DFT results

r2SCAN gives Rb3RhH6 in Fm-3m a ΔHf of -0.40 eV/atom.
r2SCAN predicts that Ti3ZrRu4 in Pmmm has a ΔHf of -0.78 eV/atom.
PBEsol predicts that Ba2AuP in Fm-3m has a ΔHf of -0.86 eV/atom.
revTPSS predicts that Ba2CdH6 in P-3m1 has a ΔHf of -0.39 eV/atom.
LDA gives Ir2PdPtO8 in Immm (remark: doubtful: it includes the strain energy of another functional's geometry) a ΔHf of -1.00 eV/atom.
SevenNet-l3i5 (machine-learned potential) gives Cs2KZrOBr5 in I4mm a ΔHf of -1.91 eV/atom.
PBEsol gives AgAlB4 in Immm a ΔHf of 0.27 eV/atom.
mBEEF predicts that La2InS4Cl in C2/m (remark: doubtful: it includes the strain energy of another functional's geometry) has a ΔHf of -1.88 eV/atom.
LDA predicts that RbK3Na2As2 in P3m1 (remark: doubtful: it includes the strain energy of another functional's geometry) has a ΔHf of -0.40 eV/atom.
HSE06 gives TaWN2 in Pmn21 (remark: doubtful: it includes the strain energy of another functional's geometry) a ΔHf of -0.35 eV/atom.
LDA gives Ga4PBi2Sb in R3m a ΔHf of -0.06 eV/atom.
PBEsol+SOC gives K3Ag3BiP in R3m (remark: doubtful: it includes the strain energy of another functional's geometry) a ΔHf of -0.25 eV/atom.
r2SCAN predicts that KScTeSe in P1 has a ΔHf of -1.67 eV/atom.
PBEsol predicts that La3Y3In3Mg2Al in Imm2 has a ΔHf of -0.40 eV/atom.
r2SCAN+SOC predicts that Na4SrP2 in R-3m has a ΔHf of -0.65 eV/atom.
When HfPd (Cmcm) is measured, the formation enthalpy is -134.8 kJ/mol, or -0.6986 eV/atom (high-temperature mixing calorimetry at 1400 K). HSE06 gives HfPd in P4/nmm a ΔHf of -0.73 eV/atom.